Computed values

When chalcopyrite TlAgSe<sub>2</sub> is calculated with HSE06, the atomic volume is 29.3 A^3/atom. When TlAgSe2 (P-31m) is measured, the volume is 28.01 Å³/atom (diffraction). We ran r2SCAN0+SOC on HgCd<sub>4</sub>SeTe<sub>4</sub> (No. 82) (+1.2% [110] uniaxial strain) and found that its theoretical electronic band gap is 1.76 eV.